First-principles data

* TlBC4N4 in I41/a: r2SCAN volume 17.8 Å³/atom
* Li4 O5 Ta1 in I4/m, No. 87: PBEsol volume 8.9 Å³/atom
* La1 N3 Sc2 in P-3m1, No. 164: HSE06 volume 13.5 Å³/atom
* Hf3Tc2Ni in P4/mmm: r2SCAN volume 16.8 Å³/atom
* Ba24Sc23GaO60 in Pm: r2SCAN volume 15.6 Å³/atom
* Nb1 O4 Pr1 in C2/c, No. 15: r2SCAN volume 13.7 Å³/atom
* Na2Ca3Cl8 in R-3m: r2SCAN volume 28.3 Å³/atom
* Cd1 Cs1 Se3 Y1 in Cmcm, No. 63: HSE06+D3 volume 29.7 Å³/atom; vs measured: volume = 30.91 Å³/atom (153 K, diffraction)
* Ag1 P1 Te1 in Pnma, No. 62: r2SCAN volume 26.1 Å³/atom
* Cu16 Ni1 S8 Se24 Sn8 Zn7 in P1, No. 1: r2SCAN volume 22.1 Å³/atom
* Ag1 Hf2 Pd3 Zr6 in P4/mmm, No. 123: r2SCAN volume 20.2 Å³/atom
* Mn1 P2 in Pnnm, No. 58: r2SCAN volume 13.6 Å³/atom
* TlPO3 in P-421c: r2SCAN volume 16.1 Å³/atom
* Al1 Ca1 F1 O4 Si1 in C2/c, No. 15: r2SCAN volume 10.8 Å³/atom; vs measured: volume = 10.76 Å³/atom (diffraction)
* Tb3Pt4Si4 in Immm: r2SCAN volume 18.6 Å³/atom
* Ba15 Ge1 O48 Ti12 Zr4 in Cm, No. 8: HSE06 volume 13.3 Å³/atom